Calculations on monoclinic copper monoxide (C2/c) with r2SCAN+U+rVV10 yield a bulk modulus B<sub>0</sub> of 117 GPa.
With DFT (r2SCAN), we obtain for Sc<sub>5</sub>Ta<sub>2</sub>N<sub>8</sub> (Cmcm) a magnetization M of 0.0 μB per atom.
With r2SCAN+U, we obtain for Cu3Ge2Nb2O12 (C2/m) a volumetric mass density of 5.96 g/cm^3 and a formation energy ΔE<sub>cp</sub> relative to the most competing phases of 52 meV per atom.
Calculations on CoZrSe (P4/nmm) with r2SCAN+rVV10 yield a volumetric mass density of 6.87 g/cm^3, a formation energy ΔE<sub>cp</sub> relative to the most competing phases of 359 meV per atom, a cohesive energy E<sub>c</sub> of 5.26 eV atom⁻¹ and a D(E<sub>F</sub>) of 0.52 per eV per atom.
Calculations on TlDy<sub>2</sub>InSe<sub>4</sub> (R-3m) with TASK (remark: 4f levels left out) yield a calculated E<sub>g</sub>^dir − E<sub>g</sub> (TASK) of 1.02 eV.
Calculations on ScGeTe<sub>3</sub> (P-31m) with r2SCAN+rVV10 yield a magnetization M of 0.0 μB per atom.
Calculations on GeSi3O8 (P3221) with DFT (r2SCAN) yield a G of 39 GPa and a Young's modulus of elasticity of 90 GPa.
With r2SCAN+rVV10, we obtain for the (01-11) face of Li<sub>3</sub>YSb<sub>2</sub> (P-3m1) a specific surface energy of 0.7 J/m^2.
With DFT (r2SCAN), we obtain for Y2BiGaO7 (P-1) (remark: with spin-orbit coupling) a formation energy ΔE<sub>cp</sub> relative to the most competing phases of 41 meV per atom.
Calculations on the (301) face of Co<sub>2</sub>Ni<sub>2</sub>Pt<sub>5</sub> (P4/mmm) with DFT (r2SCAN) yield a r2SCAN molecular adsorption energy of H<sub>2</sub>O of -0.60 eV.
With DFT (r2SCAN), we obtain for the (010) face of ordered Os<sub>2</sub>Ge<sub>0.5</sub>Si<sub>2.5</sub> (P2<sub>1</sub>2<sub>1</sub>2) (remark: may be polar) a specific surface energy of 2.3 J/m^2.
With r2SCAN+rVV10, we obtain for the (10-11) face of CsTbS<sub>2</sub> (R-3m) a specific surface energy of 0.6 J/m^2.
With DFT (r2SCAN), we obtain for Zr5In4 (I4/mmm) a bulk modulus B<sub>0</sub> of 100 GPa.
Calculations on CoGa<sub>2</sub>Al<sub>6</sub> (P-62m) with DFT (r2SCAN) yield a volumetric mass density of 4.27 g/cm^3, a formation energy ΔE<sub>cp</sub> relative to the most competing phases of 55 meV per atom, a cohesive energy E<sub>c</sub> of 3.67 eV atom⁻¹ and a D(E<sub>F</sub>) of 0.26 per eV per atom.
With DFT (r2SCAN), we obtain for CsSc<sub>9</sub>Ir<sub>8</sub>Pt<sub>4</sub>Al<sub>5</sub>Te<sub>2</sub> (Pmmm) a surface energy γ of the lowest-energy face in its most stable termination of 0.27 J/m^2.
With r2SCAN+rVV10, we obtain for forsterite (dimagnesium silicate) (Pnma) an atomic volume of 10 Å³/atom. As measured, it has a volume of 10.37 Å³/atom (298 K, diffraction).
With DFT (r2SCAN), we obtain for X2-yttrium monosilicate an elongation of the Wulff shape of 1.12, a Wulff shape flatness of 1.15, an area fraction of the dominant facet family in the Wulff shape of 19 %, a weighted surface energy of the Wulff shape of 1.24 J/m^2, a 5 nm particle formation energy of -3.520 eV atom⁻¹ and an ECS sphericity of 0.92.
With hybrid DFT (HSE06), we obtain for Li<sub>6</sub>TeS<sub>2</sub> (Immm) an atomic volume of 18 Å³/atom.
Calculations on AgCd<sub>2</sub>AlS<sub>4</sub> (I-42m) with DFT (r2SCAN) yield a formation energy per atom of -0.9 eV atom⁻¹.
With r2SCAN+rVV10, we obtain for the (110) face of Te<sub>4</sub>S<sub>5</sub> (C2) a specific surface energy of 0.2 J/m^2.
With DFT (r2SCAN), we obtain for the (2-1-12) face of Sc<sub>6</sub>Nb<sub>3</sub>C<sub>8</sub> (P-31m) a specific surface energy of 1.4 J/m^2.
Calculations on the (010) face of magnesium metasilicate (P-1) with DFT (r2SCAN) yield a specific surface energy of 0.7 J/m^2.
Calculations on actinium dihydride (Fm-3m) (spin polarization neglected) with r2SCAN+rVV10 yield a formation energy per atom of -0.7 eV atom⁻¹.
With DFT (r2SCAN), we obtain for the (010) face of Co<sub>2</sub>IrPt (Cmcm) (slab: large) an adsorption energy E<sub>ads</sub> of O at the r2SCAN level of -0.01 eV.
With DFT (r2SCAN), we obtain for the (100) face of Cu<sub>3</sub>Ga<sub>4</sub>Se<sub>8</sub> (C2) a r2SCAN molecular adsorption energy of H<sub>2</sub>O of -0.94 eV.
Calculations on Ba2C3 (C2/m) with hybrid DFT (HSE06) yield a calculated energy band gap of 0.8 eV.
With DFT (r2SCAN), we obtain for Ni<sub>5</sub>Ir<sub>2</sub>Al<sub>5</sub>Si<sub>3</sub> (R3m) a G of 61 GPa and a Young's modulus of elasticity of 165 GPa.
With DFT (r2SCAN), we obtain for ThCr2Si2-type SmIr<sub>2</sub>Si<sub>2</sub> a volumetric mass density of 11.72 g/cm^3, a formation energy ΔE<sub>cp</sub> relative to the most competing phases of -97 meV per atom and a D(E<sub>F</sub>) of 0.38 per eV per atom.
With r2SCAN+rVV10, we obtain for NbGaGe (Fdd2) an atomic volume of 16 Å³/atom.
With DFT (r2SCAN), we obtain for FeNi<sub>2</sub> (P-3m1) a calculated energy band gap of 0.0 eV.
With r2SCAN+rVV10, we obtain for the (110) face of Rb<sub>5</sub>CoSe<sub>4</sub> (Cmc2<sub>1</sub>) a specific surface energy of 0.2 J/m^2.
With DFT (r2SCAN), we obtain for KNa2BiTe3 (P213) a magnetization M of 0.0 μB per atom.